Computed values

2H-Au, -0.8% (11-20) biaxial strain / EAM (force field) / average volume per atom 16.7 Å³/atom [measured: unstrained Au (P63/mmc): volume = 17.77 Å³/atom (diffraction)]
trigonal FeTe2 (space group P-3m1, no. 164) / rev-vdW-DF2 (remark: not the ground state) / total magnetic moment per atom 0.34 Bohr magnetons per atom
cubic NiCu2 (space group Fm-3m, no. 225) / PBEsol / modulus of rigidity (Hill average) 7.74 GPa / VRH Young's modulus 22.79 GPa / C11 141.1 GPa / C12 133.9 GPa / C44 12.87 GPa / VRH Poisson's ratio 0.472
trigonal Sn3Si3C4Ge2 (space group P3m1, no. 156), under uniaxial strain of -1.5% in the [1-100] direction / LDA / calculated Eg 0.00 eV
orthorhombic CoPtB (space group Fmmm, no. 69) / PBE / electronic density of states near the Fermi level (within about 0.2 eV) 0.980 states/eV per atom / DOS spin polarization near EF -52.76 % / maximum site-projected spin moment 1.106 μB
trigonal AgCu2Al (space group P3m1, no. 156) / PBEsol / E_f -0.08 eV per atom
orthorhombic Si4CGe3 (space group Amm2, no. 38), under uniaxial strain of +1.6% in the [010] direction / PBEsol / a-axis length 3.704 Å / unit-cell parameter b 7.592 Å / lattice constant c 10.46 Å / mass per unit volume 3.864 g/cm^3 / nearest-neighbor distance averaged over all atoms 2.172 Å / shortest Si–neighbor distance in the first coordination shell 1.998 Å
YAlN2 (space group I41/amd) / MACE-MPA-0+D3(BJ) (machine-learned potential) / lowest optical phonon frequency at Γ (imaginary shown as negative) -317.7 cm^-1
orthorhombic Si3C2Ge (space group Imm2, no. 44), -3% (001) biaxial strain / r2SCAN / longest Si–X distance (X = first-shell neighbor) 1.911 Å / strain along the (001) plane normal 2.218 %
rock-salt LiH / PBEsol / calculated Eg 2.73 eV
MoS2, freestanding sheet, uniaxial strain of +0.8% in the sheet plane, transverse to the shortest primitive vector / PET-OMAD-S (machine-learned potential) / strain energy per atom 0.464 meV atom⁻¹ / 2D uniaxial stress σ (positive in tension) 0.787 N/m
rhombohedral Mg2TiSiO6 (space group R3, no. 146) / r2SCAN (remark: doubtful: it includes the strain energy of another functional's geometry) / E_f -3.11 eV per atom
trigonal Al3As2Sb (space group P3m1, no. 156), at the lattice parameters of Ga3As2Sb / MACE-MPA-0 (machine-learned potential) / C44 25.53 GPa / VRH Poisson's ratio 0.294 / aggregate compressional wave velocity VP 5.066 km/s / aggregate shear-wave velocity VS 2.738 km/s / Debye temperature ΘD from the average sound velocity 308.2 K
Ta4SeTe, freestanding sheet, ΔL/L0 = +2.25% along the in-plane direction orthogonal to a shortest lattice vector, other dimensions clamped / PBEsol / calculated Eg 0.00 eV
spinel Y2CdS4 (space group Fd-3m, no. 227) / PBE0@PBE / calculated Eg 2.83 eV
orthorhombic Ta3WSe8 (space group Cmmm, no. 65) / r2SCAN / calculated Eg 0.00 eV